Formula  Symmetry  Case  Functional  Result  measured
Sr₂PdAuN  P4/mmm, tetragonal  -  HSE06  bulk modulus 63 GPa  -
ordered Sc₀.₂In₀.₆Ga₀.₂N  R3m, rhombohedral  -  PET-MAD-S 1.6 (machine-learned potential)  elastic constant C44 45.70 GPa; Poisson's ratio (Hill average) 0.331; longitudinal speed of sound in a polycrystal 6.004 km/s; transverse speed of sound in a polycrystal 3.020 km/s; elastic Debye temperature 413.0 K  -
wurtzite indium phosphide  -  -0.8% uniaxial strain along [11-20]  MACE-MPA-0 (machine-learned potential)  volume 26.6 Å³/atom  unstrained InP (F-43m): volume 25.03 Å³/atom (diffraction)
BeCN₂  I4̄2d, tetragonal  at 6 GPa  r2SCAN  change in volume -6.006 %  -
Ga₂SbBi  I4̄2d, tetragonal  -  TASK  density of states within about 0.2 eV of the Fermi level 0.007 states/eV per atom  -
TaCu  Cmmm, orthorhombic  on the lattice of TaAl  r2SCAN  phonon-limited resistivity at 300 K 23.5 μΩ cm  -
RbIrSe₂  R3̄m, rhombohedral  -  PBEsol  hole mass (harmonic mean over directions) 0.732 m_e; shear modulus (Hill average) 34.81 GPa; Young's modulus (Hill average) 88.09 GPa; elastic constant C11 146.5 GPa; elastic constant C12 43.46 GPa  -
NaLiSnO₃  C2, monoclinic  -  PBEsol  formation energy -1.75 eV/atom  -